Simulation summary

Crystal	Space group	Case	Functional	Remark	Result	experiment
rhombohedral Al₄AgCaGe₂	R3̄m	-	BEEF-vdW	-	density of states within about 0.2 eV of the Fermi level 0.175 states/eV per atom	-
hexagonal SnCuLa₃Se₇	P6₃	-1% biaxial strain in the (0001) plane	PET-OMAD-S (machine-learned potential)	-	energy relative to the unstrained cell 1.139 meV/atom; mean in-plane stress, positive in tension -0.679 GPa	-
rhombohedral PbLa₂SrO₆	R3̄	on the lattice of CaLa2PbO6	DFT-r2SCAN	-	median energy of the optical transitions 8.368 eV	-
orthorhombic C₁₃H₉NSe	P2₁2₁2₁	at 4 GPa	r²SCAN+D4	-	calculated smallest direct gap 2.340 eV	-
orthorhombic Sn₂Zn₂Sr₃	Immm	+1.5% biaxial strain in the (001) plane	SevenNet-0 (machine-learned potential)	-	volume 32 Å³/atom	-
orthorhombic RuTiZrSr₃O₉	Amm2	-	PBEsol+DMFT	-	calculated band gap 0.0 eV	-
PbHgSe2	Amm2	-	rev-vdW-DF2	-	formation energy -0.2 eV/atom	-
cubic NbCoSr₂O₆	Fm3̄m	-	DFT-r2SCAN	-	calculated band gap 1.5 eV	-
USb2	P4/nmm	-	DFT-r2SCAN	not the ground state	formation energy -0.5 eV/atom	formation enthalpy -175.7 kJ/mol, or -0.6071 eV/atom (298.15 K, National Bureau of Standards evaluation of thermochemical data)
hexagonal BiCuCa	P6₃mc	-	BLYP	-	density of states within about 0.2 eV of the Fermi level 0.061 states/eV per atom	-
monoclinic Sn₂Cu₃NiCo₂	Pm	+0.5% uniaxial strain along [001]	SOGGA11	-	net magnetic moment 0.2 μB/atom	-
tetragonal Al₂RhRu₂Mo	P4mm	-	DFT-PBEsol	-	density of states within about 0.2 eV of the Fermi level 0.569 states/eV per atom	-